Computed values

| crystal | symmetry | case | functional | remark | result | experimental value |
|---|---|---|---|---|---|---|
| germanium carbide (GeC) | #166 | ε_biax = -0.5% in the (0001) plane | PET-OMat-S (machine-learned potential) | - | directionally averaged lattice thermal conductivity κL at 300 K 151.3 W/m·K; basal-plane (⊥ c) lattice thermal conductivity at T = 300 K 166.7 W/m·K; phonon thermal conductivity along the c-axis at 300 K 120.5 W/m·K; isotopically pure lattice thermal conductivity κ_pure at 300 K, averaged over x, y and z 245.7 W/m·K | - |
| magnesium fluoride (MgF2) | #205 | - | PET-OMat-S (machine-learned potential) | - | directionally averaged lattice thermal conductivity κL at 300 K 7.747 W/m·K; isotopically pure lattice thermal conductivity κ_pure at 300 K, averaged over x, y and z 7.810 W/m·K | MgF2 (P42/mnm): thermal conductivity = 15 W/(m K) (293 K) |
| wurtzite cadmium oxide | - | - | PET-OMAD-S (machine-learned potential) | - | directionally averaged lattice thermal conductivity κL at 300 K 10.15 W/m·K; basal-plane (⊥ c) lattice thermal conductivity at T = 300 K 9.362 W/m·K; phonon thermal conductivity along the c-axis at 300 K 11.72 W/m·K; isotopically pure lattice thermal conductivity κ_pure at 300 K, averaged over x, y and z 10.46 W/m·K | - |
| zinc-blende aluminum nitride | - | ε_biax = -1.5% in the (001) plane | PET-OMat-S (machine-learned potential) | - | directionally averaged lattice thermal conductivity κL at 300 K 294.7 W/m·K; basal-plane (⊥ c) lattice thermal conductivity at T = 300 K 289.8 W/m·K; phonon thermal conductivity along the c-axis at 300 K 304.6 W/m·K; isotopically pure lattice thermal conductivity κ_pure at 300 K, averaged over x, y and z 295.2 W/m·K | unstrained AlN (2H, P63mc): thermal conductivity = 2.85 W/(cm K); unstrained AlN (P63mc): thermal conductivity = 170 W/(m K) (packaging ceramic) |
| CO2 | Pna21 | - | PET-OMAD-S (machine-learned potential) | - | directionally averaged lattice thermal conductivity κL at 300 K 65.92 W/m·K; isotopically pure lattice thermal conductivity κ_pure at 300 K, averaged over x, y and z 66.14 W/m·K | - |
| 15R-zinc sulfide | - | ε_biax = +3% in the (0001) plane | DFT-PBEsol | doubtful: a label or description may not fit the structure that was computed | directionally averaged lattice thermal conductivity κL at 300 K 23.96 W/m·K; basal-plane (⊥ c) lattice thermal conductivity at T = 300 K 24.67 W/m·K; phonon thermal conductivity along the c-axis at 300 K 22.53 W/m·K; isotopically pure lattice thermal conductivity κ_pure at 300 K, averaged over x, y and z 25.54 W/m·K | unstrained ZnS (F-43m): thermal conductivity = 27 W/(m K) (m-ZnS grade); unstrained ZnS (sphalerite, F-43m): thermal conductivity = 26.6 W/(m K) (single crystal, 273 K); unstrained ZnS (wurtzite, P63mc): thermal conductivity = 27 W/(m K) (in the basal plane) |
| indium nitride (InN) | #160 | - | PET-OMAD-S (machine-learned potential) | - | directionally averaged lattice thermal conductivity κL at 300 K 72.17 W/m·K; basal-plane (⊥ c) lattice thermal conductivity at T = 300 K 77.45 W/m·K; isotopically pure lattice thermal conductivity κ_pure at 300 K, averaged over x, y and z 72.85 W/m·K | InN (P63mc): thermal conductivity = 120 W/(m K) (295 K) |
| zinc-blende boron nitride | - | - | DFT (r2SCAN) | - | directionally averaged lattice thermal conductivity κL at 300 K 832.2 W/m·K; isotopically pure lattice thermal conductivity κ_pure at 300 K, averaged over x, y and z 1851 W/m·K | thermal conductivity = 760 W/(m K) (300 K) |
| CuAu-ordered Ga0.5Al0.5N | #115 | - | PET-OMAD-S (machine-learned potential) | - | directionally averaged lattice thermal conductivity κL at 300 K 129.9 W/m·K; basal-plane (⊥ c) lattice thermal conductivity at T = 300 K 144.2 W/m·K; phonon thermal conductivity along the c-axis at 300 K 101.2 W/m·K; isotopically pure lattice thermal conductivity κ_pure at 300 K, averaged over x, y and z 138.6 W/m·K | - |
| ordered ZnS0.4Se0.6 | #44 | - | PET-MAD-S 1.6 (machine-learned potential) | - | directionally averaged lattice thermal conductivity κL at 300 K 16.24 W/m·K; isotopically pure lattice thermal conductivity κ_pure at 300 K, averaged over x, y and z 17.00 W/m·K | - |
| ordered Ga0.8Al0.2N | #119 | - | PET-OMAD-S (machine-learned potential) | - | directionally averaged lattice thermal conductivity κL at 300 K 98.01 W/m·K; basal-plane (⊥ c) lattice thermal conductivity at T = 300 K 113.3 W/m·K; isotopically pure lattice thermal conductivity κ_pure at 300 K, averaged over x, y and z 107.9 W/m·K | - |
| wurtzite gallium nitride | #186 | sheared by +4.5% between the [0001] and [1-100] axes | PET-OMAD-S (machine-learned potential) | - | directionally averaged lattice thermal conductivity κL at 300 K 199.2 W/m·K; basal-plane (⊥ c) lattice thermal conductivity at T = 300 K 200.1 W/m·K; phonon thermal conductivity along the c-axis at 300 K 197.5 W/m·K; isotopically pure lattice thermal conductivity κ_pure at 300 K, averaged over x, y and z 260.9 W/m·K | GaN (P63mc): thermal conductivity = 2 W/(cm K) (single crystal, 1e+18 carriers per cm³, in the basal plane, 298 K, n-type, laser flash); unstrained GaN (P63mc): thermal conductivity = 210 W/(m K) (300 K), thermal conductivity = 200 W/(m K) (along c) |